Computed values

Task: estimate the r2SCAN+rVV10 result for aluminum antimonate [I41md].
Answer: bulk modulus 227 GPa

Task: estimate the r2SCAN+rVV10 result for InGa14Sb3As12 [I-4].
Answer: bulk modulus 69 GPa

Task: estimate the r2SCAN result for Sc2Ca6O9 [P-3m1].
Answer: bulk modulus 134 GPa

Task: estimate the r2SCAN+U+rVV10 result for copper nitrate [I41/a].
Answer: bulk modulus 7 GPa

Q: What does r2SCAN give for W4NiS8 [P63mc]?
A: The bulk modulus is 92 GPa.

Q: What does PBEsol give for Sr4MnO6 [R-3c]?
A: The bulk modulus is 103 GPa.

Task: estimate the r2SCAN result for VP2O7 [I212121].
Answer: bulk modulus 50 GPa

In experiments on GeO2 (P42/mnm), the bulk modulus is 247 GPa (powder, diamond-anvil X-ray diffraction).
Q: What does r2SCAN give for germania [P2/m]?
A: The bulk modulus is 204 GPa.

Q: What does r2SCAN give for thorium brannerite (ThTi2O6)?
A: The bulk modulus is 162 GPa.

Q: What does r2SCAN give for Y7TlN7 [P4/mmm]?
A: The bulk modulus is 106 GPa.

Task: estimate the r2SCAN+U result for Mn11Sb2O14 [R-3m].
Answer: bulk modulus 39 GPa

Task: estimate the r2SCAN+rVV10 result for SnGe4Si3 [P63mc].
Answer: bulk modulus 77 GPa

Q: What does r2SCAN give for Pb3La2Sr3 [P63/mcm]?
A: The bulk modulus is 34 GPa.

Q: What does r2SCAN+D4 give for Al3Ag5F14 [P4/mnc]?
A: The bulk modulus is 64 GPa.

Q: What does r2SCAN give for ordered Ti5Ge1.5Si1.5 [P-62m]?
A: The bulk modulus is 143 GPa.

Q: What does r2SCAN give for Ta5S2 [I4/mmm]?
A: The bulk modulus is 87 GPa.

Task: estimate the r2SCAN result for MoVC2 [P63/mmc].
Answer: bulk modulus 330 GPa

Q: What does r2SCAN give for Ta3NbNi2 [Cmmm]?
A: The bulk modulus is 225 GPa.

Q: What does r2SCAN give for GaNiCoReTi2 [P3m1]?
A: The bulk modulus is 193 GPa.

Q: What does r2SCAN give for ordered In0.5Ga0.5N [P-421m]?
A: The bulk modulus is 165 GPa.

Task: estimate the PBEsol result for GaHfTe [P4/nmm].
Answer: bulk modulus 101 GPa

Q: What does r2SCAN give for Re4Au3PdN8 [P63/mmc]?
A: The bulk modulus is 278 GPa.

Q: What does r2SCAN give for Ba2C3 [C2/m]?
A: The bulk modulus is 50 GPa.

Q: What does r2SCAN give for BiNi2Ba5 [I4/mcm]?
A: The bulk modulus is 21 GPa.